DFT results

Compound  Space group  System  measured  Functional  Remark  Result
SrTl2Bi  P4/mmm, #123  -  -  r2SCAN meta-GGA  -  formation energy -0.49 eV/atom
La2NBr3  C2/c, #15  temperature: 300  -  Boltzmann equation in PET-MAD, on a structure that the potential relaxed and DFT didn't  -  share of the lattice thermal conductivity that is tunnelling between modes at 300 K by the Boltzmann equation in a learned potential 27 %; share of the heat-carrying phonons' scattering that is by four-phonon collisions at 300 K by the Boltzmann equation in a learned potential 11 %; free path beyond which half of the heat is carried at 300 K by the Boltzmann equation in a learned potential 1.6 nm
LiNiN  P-6m2, #187  -  -  DFT (PBE)  -  volume 13.0 Å³/atom
Rb2B4O7  Fdd2  -  -  r2SCAN+rVV10  -  formation energy -2.55 eV/atom
alpha-HC(NH2)2SnI3  Amm2, #38  -  volume 21.13 Å³/atom (340 K, diffraction)  r2SCAN+rVV10  -  volume 20.6 Å³/atom
ZrICl  R3m, #160  -  -  a calculation of effective masses (r2SCAN on HSE06+D3's structure, without spin-orbit coupling)  -  hole mass in the lightest direction 0.51 mₑ; hole mass in the heaviest direction 17.25 mₑ; density-of-states mass of the holes 3.40 mₑ; holes' distance to the next band at their edge 3.00 eV; holes' least distance to the next band, among the states near their edge 3.00 eV
RaBa2O2Te  Immm, #71  -  -  r2SCAN meta-GGA  -  volume 29.8 Å³/atom
KCl  P63/mmc, #194  -  KCl (Fm-3m): formation enthalpy -436.5 kJ/mol (298 K)  r2SCAN meta-GGA  -  formation energy -2.17 eV/atom
KLiHgS2  P3m1  -  -  r2SCAN+rVV10  -  formation energy -1.01 eV/atom
sulvanite Cu3VS4  P-43m, #215  -  -  r2SCAN, of the electrons alone, at long wavelengths  -  refractive index 2.610; birefringence 0.000
Mg3AgAl3Si2  P-62m  -  -  PBEsol with the coupling to phonons  -  Sommerfeld coefficient γ 9.56 mJ/(mol K²)
Y3Pd20Si6  Fm-3m, #225  -  -  r2SCAN meta-GGA  -  volume 15.7 Å³/atom
KLuZn2Ge2  P-3m1, #164  -  -  r2SCAN meta-GGA  -  density 5.88 g/cm³; energy above competing phases 7 meV/atom; cohesive energy 3.08 eV/atom; states at Fermi level 0.18 per eV per atom
LiBiTe2  R-3m, #166  temperature: 300, doping: 20  -  scattering in proportion to the density of states in r2SCAN with spin-orbit coupling  -  Seebeck coefficient with 10²⁰ electrons per cm³ at 300 K, with scattering in proportion to the density of states -11 μV/K; Seebeck coefficient with 10²⁰ holes per cm³ at 300 K, with scattering in proportion to the density of states 93 μV/K
MnAs2  Pnnm  -  -  DFT (PBE)  -  volume 16.0 Å³/atom
HfIrSn4  P4/nbm  -  -  DFT (PBEsol)  -  volume 21.5 Å³/atom
K2PbCl6  P312, #149  -  -  r2SCAN+rVV10  -  volume 32.8 Å³/atom
TlSmSe2  R-3m  -  -  DD-RSH-CAM  4f levels left out  computed band gap 1.80 eV
PtTl2  I4/mcm, #140  -  -  r2SCAN meta-GGA  -  phonon-limited resistivity at 300 K along the best direction 31.60 μΩ cm; ratio of the highest to the lowest resistivity by direction 1.63; phonon-limited resistivity at 77 K by Ziman's formula in r2SCAN 8.65 μΩ cm; rise of the phonon-limited resistivity with temperature at 300 K in r2SCAN 0.337 % per K; Drude lifetime of the electrons at 300 K in r2SCAN 5.4 fs; plasma energy in r2SCAN 5.00 eV
SrPdAs  P213, #198  -  -  r2SCAN+rVV10  -  volume 23.8 Å³/atom
Bi4Ti3O12  Cc  -  -  G₀W₀@r2SCAN (with r2SCAN's spin-orbit coupling added)  -  computed least direct gap by G0W0 with spin-orbit coupling 3.78 eV; computed excess of the least direct gap over the band gap by G0W0 with spin-orbit coupling 0.09 eV
Li2Sb  P-62m, #189  -  Li2Sb (P-62c): volume 19.83 Å³/atom (diffraction)  DFT (PBEsol)  -  volume 19.1 Å³/atom
K2GaNbS4  I-42m, #121  -  -  HSE06 hybrid DFT  -  computed band gap 1.85 eV
BaIn2Pb2  I4/mmm, #139  -  -  r2SCAN meta-GGA  -  density 7.65 g/cm³; energy above competing phases 70 meV/atom; cohesive energy 2.88 eV/atom; states at Fermi level 0.36 per eV per atom